Formula, Symmetry, experiment, Method, Result
Mo9Ba4S22, P-1, -, r²SCAN+rVV10, calculated least direct gap 0.25 eV
Si15H4, F-43m, -, DFT (PBE), calculated least direct gap 0.78 eV
GaSBr, Pca21, -, DFT (PBE), calculated least direct gap 2.73 eV
alpha-CaB2H8, Fddd, CaB2H8 (phase not stated): density 1.069 g/cm³, HSE06 hybrid DFT, calculated least direct gap 6.36 eV; density 1.09 g/cm³; energy above competing phases -106 meV/atom
Be2SiO4, I-42d, "Be2SiO4 (R-3): band gap 8.5 eV (single crystal, 300 K, estimate from VUV reflection and luminescence excitation spectra)", HSE06 hybrid DFT, calculated least direct gap 8.12 eV
Tl2BaI4, Cmmm, -, HSE06 hybrid DFT, calculated least direct gap 3.11 eV
half-Heusler SnPtHf, -, -, HSE06 hybrid DFT, calculated least direct gap 2.46 eV
BaCu2B2O6, I4/mcm, -, HSE06 hybrid DFT, calculated least direct gap 3.91 eV
AuOBr, Cmme, -, HSE06 hybrid DFT, calculated least direct gap 1.38 eV
P8Cl, C2/m, -, r²SCAN+rVV10, calculated least direct gap 1.37 eV
SrB2O2F4, P21/c, -, DFT (PBE), calculated least direct gap 6.39 eV
Cs2HfF6, P-3m1, -, PBE0, calculated least direct gap 10.15 eV; density 5.02 g/cm³; energy above competing phases -43 meV/atom
YTlS2, R-3m, -, HSE06 hybrid DFT, calculated least direct gap 3.27 eV; density 5.65 g/cm³
LiAlS2, R-3m, -, r²SCANh, calculated least direct gap 4.24 eV; density 2.57 g/cm³; energy above competing phases 72 meV/atom
YBaRbF6, P-6, -, HSE06 hybrid DFT, calculated least direct gap 8.86 eV; density 4.98 g/cm³; energy above competing phases 46 meV/atom
CdSr2P2, Cmc21, -, HSEsol, calculated least direct gap 1.61 eV; density 4.43 g/cm³; energy above competing phases -67 meV/atom